Computed values

DFT (PBEsol) predicts that hcp Tc in P63/mmc (+2.4% uniaxial strain along [1-100]) has a lattice parameter a of 2.766 Å, a cell length c of 4.332 Å, a theoretical density of 11.52 g cm⁻³, an average nearest-neighbor distance of 2.677 Å, a minimum first-shell distance around Tc of 2.677 Å and a maximum distance from Tc to its first-shell neighbors of 2.766 Å. In experiments on unstrained Tc (P63/mmc), a = 2.741, c = 4.399 Å (295 K). In experiments on unstrained Tc (hexagonal, P63/mmc), the density is 11.5 g/cm³ (293.15 K).
WC gives an ultrathin sheet of ZrS2 (-1.5% uniaxial strain along the shortest lattice vector) a calculated bandgap energy of 0.89 eV.
DFT (PBEsol) gives TiMoRe2 in Fm-3m, #225 an atomic volume of 14.8 Å3/atom.
PBE+D3(BJ) gives NbPtSe4 in P2/m, #10 a density of electronic states g(E) within roughly 0.2 eV on either side of the Fermi level of 0.611 states/eV per atom.
DFT (PBEsol) predicts that Sc2FeAlO6 in R3, #146 has an atomic volume of 10.3 Å3/atom.
DFT (PBEsol) predicts that LuTiAl2O6 in P4/mmm has an atomic volume of 9.5 Å3/atom.
optB88-vdW predicts that Cs2MnFeS4 in Imm2 (remark: not the ground state) has a largest atomic spin magnetic moment of 2.219 μ_B.
DFT (PBE) predicts that Cu3Ga2AlO6 in C2/m, #12 has an atomic volume of 11.0 Å3/atom.
DFT (PBE) predicts that KScTi2O6 in Pmm2, #25 has a calculated bandgap energy of 2.98 eV.
DFT (PBE) predicts that RuO2 in P42/mnm (+1% uniaxial strain along [001]) has a density of electronic states g(E) within roughly 0.2 eV on either side of the Fermi level of 0.538 states/eV per atom.
PET-OMat-S (machine-learned potential) gives In3PAs2 in P3m1 (+2% uniaxial strain along [0001], other dimensions held) a lowest q = 0 optical phonon frequency ν_opt (minus sign if imaginary) of 41.26 1/cm.
DFT (LDA) predicts that MgMnTe2 in P3m1, #156 (remark: not the ground state; without LO-TO splitting) has a highest-frequency Γ mode without LO–TO splitting of 263 1/cm.
DFT (PBE) gives YGaAl4N6 in Cm a lattice parameter a of 17.07 Å, a lattice constant b of 3.245 Å, a cell length c of 5.177 Å, a theoretical density of 4.061 g cm⁻³, an average nearest-neighbor distance of 1.927 Å and a ∠(a, c) of the conventional cell of 90.60 degrees.
HSE06@PBE gives spinel Si3N4 a calculated bandgap energy of 4.83 eV. In experiments on it, the band gap is 5.05 eV (γ, spinel, direct).
PBE+U gives V3Mn9O16 in C2, #5 a lattice parameter a of 8.695 Å, a lattice constant b of 8.622 Å, a cell length c of 8.918 Å and a ∠(a, c) of the conventional cell of 90.10 degrees.
HSE06@PBE predicts that NaNbSe2 in P6_3/mmc, #194 has a calculated lowest direct band-gap energy E_dir of 1.596 eV.
vdW-DF-cx gives ScZnAlO4 in R3m, #160 (under biaxial strain of -3% in the (0001) plane) a conduction-band effective mass of 0.43 m0.
DFT (LDA) gives LaPb3 in Pm-3m, #221 (remark: doubtful) an average electron speed at the Fermi level of 5.208 10⁵ m/s.
DFT (PBE) gives La3MnAl2O9 in P4/mmm, #123 a theoretical density of 6.521 g cm⁻³, an average nearest-neighbor distance of 2.068 Å, a lattice parameter a of 3.848 Å, a cell length c of 11.52 Å and an average of the 6 shortest interatomic distances from the Mn site of 1.946 Å.
PET-OMat-S (machine-learned potential) gives Cs3NbAl2B3 in P-62m, #189 an atomic volume of 26.1 Å3/atom.
DFT (PBEsol) gives AlTa5C6 in P-3m1, #164 a calculated bandgap energy of 0.00 eV.
DFT (PBEsol) gives As2GaN3 in P3m1, #156 an atomic volume of 15.6 Å3/atom.
AM05 gives GaAl3N4 in P-43m, #215 a conduction-band effective mass of 0.43 m0.
DFT (PBE) predicts that LuIn2GaO6 in P-6m2, #187 has a C44 of 61.63 GPa, a Poisson's ratio (Hill) of 0.341, a polycrystalline longitudinal sound velocity of 5.534 km/s, a speed of sound (shear waves, polycrystal) of 2.720 km/s and an elastic-constant Debye temperature TD of 384.2 K.
SevenNet-l3i5+D3(BJ) (machine-learned potential) gives ScAlO3 in R32, #155 a bulk modulus B0 of 204 GPa. In experiments on ScAlO3 (orthorhombic perovskite, Pnma), the bulk modulus is 218 GPa (298 K).
DFT (PBE) gives Li8ZrO6 in R-3 a calculated bandgap energy of 4.90 eV.
DFT (r2SCAN) gives V4TlO10 in C2/m a magnetization M of 0.07 μB per atom.
PET-OMAD-S (machine-learned potential) gives CuGaAl in Pmmm, #47 a bulk modulus B0 of 88 GPa.
DFT (PBE) gives Sr2ZrTiO6 in Pmm2 (on the lattice of Ba2ZrTiO6) (remark: doubtful) a harmonic mean of the directional hole effective masses of 1.603 m0.
PBE+D3(BJ) gives RuSe2 in Pa-3 a lattice parameter a of 5.939 Å, a theoretical density of 8.213 g cm⁻³, an average nearest-neighbor distance of 2.470 Å and a shortest interatomic distance involving Ru of 2.470 Å. When it is measured, a = 5.933 Å (pyrite) and the density is 8.25 g/cm³ (pyrite).
PET-OMAD-S (machine-learned potential) predicts that Pb6CdZnSe8 in P2/m, #10 (under biaxial strain of +1.5% in the (001) plane) has an atomic volume of 26.5 Å3/atom.
DFT (r2SCAN) gives an ultrathin sheet of GaS (biaxially strained in plane by +4.8%) a lowest q = 0 optical phonon frequency ν_opt (minus sign if imaginary) of 71.83 1/cm.